Calculated properties

Crystal; Space group; Case; experiment; Theory; Result
AsTeCl; P6_3mc, hexagonal; -; -; HSE06; calculated least direct gap 1.70 eV
NiAs-type TiAs; P6_3/mmc, hexagonal; at: M; -; PBEsol, harmonic; "lowest optical phonon at Γ (negative if imaginary) by PBEsol 190 cm⁻¹; highest phonon at Γ without the LO shift by PBEsol 285 cm⁻¹; lowest phonon among the waves that double the cell (negative if imaginary) by PBEsol 79 cm⁻¹; most imaginary phonon (negative, or 0 if there is none) by PBEsol 0 cm⁻¹; top of the phonon spectrum by PBEsol 302 cm⁻¹; mean phonon frequency by PBEsol 202 cm⁻¹"
BeSO4; Cc; -; -; PBE0; calculated band gap 9.62 eV
GdBiTe; P4/nmm, tetragonal; -; -; r2SCAN; "density 8.99 g/cm³; energy above competing phases -27 meV/atom; cohesive energy 4.05 eV/atom; states at Fermi level 0.11 per eV per atom"
Li2NdPt3In3; Amm2, orthorhombic; -; -; r2SCAN; formation energy -0.72 eV per atom
Fe2O3; Pbcn, orthorhombic; -; Fe2O3 (γ (maghemite)): saturation moment per atom = 0.478 μB; PBE; magnetic moment 0.00 μB per atom
Ag2S; Cmcm, orthorhombic; -; Ag2S (P21/c): band gap = 1.0 eV (diffuse reflectance spectroscopy); HSE06; calculated band gap 2.09 eV
PoTe; Fm-3m, cubic; -; -; r2SCAN+rVV10; "density 8.16 g/cm³; energy above competing phases 34 meV/atom; cohesive energy 2.43 eV/atom; states at Fermi level 0.55 per eV per atom"
Rb2SbBrCl4; I4mm, tetragonal; -; -; DD-RSH-CAM with spin-orbit coupling; calculated band gap 5.42 eV
AuBe2N; I-42d; -; -; r2SCAN; volume 11.5 Å³ per atom
HoCo2Si2; I4/mmm; -; -; PBE; volume 14.6 Å³ per atom
AgAs2O6; C2/m, monoclinic; double counting: following, kelvin: 600; -; PBEsol+DMFT at 600 K with no U on the anions; magnetic ions' share of the states at the poorer edge of the gap by DMFT, taken as 0 if there is no gap or a wide band sets it 0.0 %
AgScTe2; P3m1, trigonal; -; -; HSE06; volume 29.4 Å³ per atom
Ra4GaTe5; C2/m, monoclinic; -; -; r2SCAN; magnetic moment 0.00 μB per atom
Cu2MgTiO4; C2/m, monoclinic; -; -; r2SCAN; "shear modulus 56 GPa; Young's modulus 148 GPa"
Ba2TlO; I4/mcm; -; -; PBE; magnetic moment 0.00 μB per atom
Ac2NiCoO6; P4/mmm, tetragonal; -; -; r2SCAN; magnetic moment 0.30 μB per atom
YB; Cmcm; -; -; r2SCAN; volume 18.5 Å³ per atom
Cs2CrI4Br; P4/mmm; -; -; r2SCAN+U; "density 4.14 g/cm³; energy above competing phases 89 meV/atom; states at Fermi level 0.56 per eV per atom"
B2 NiAl; Pm-3m; -; volume = 11.96 Å³/atom (diffraction); r2SCAN; volume 11.7 Å³ per atom
LiRaAs; P6_3/mmc, hexagonal; -; -; HSE06; calculated band gap 1.30 eV
ZnMn3Te4; I-42m, tetragonal; -; -; r2SCAN+rVV10; magnetic moment 0.00 μB per atom
Li2Al2SiTe6; Cc; -; -; r2SCANh; magnetic moment 0.00 μB per atom
Fe2IrSi; F-43m, cubic; -; -; a learned potential, harmonic, on a structure that the potential relaxed and DFT didn't; "lowest optical phonon at Γ (negative if imaginary) by a learned potential 207 cm⁻¹; highest phonon at Γ without the LO shift by a learned potential 297 cm⁻¹; lowest phonon among the waves that double the cell (negative if imaginary) by a learned potential 86 cm⁻¹; most imaginary phonon (negative, or 0 if there is none) by a learned potential 0 cm⁻¹; top of the phonon spectrum by a learned potential 337 cm⁻¹; mean phonon frequency by a learned potential 213 cm⁻¹"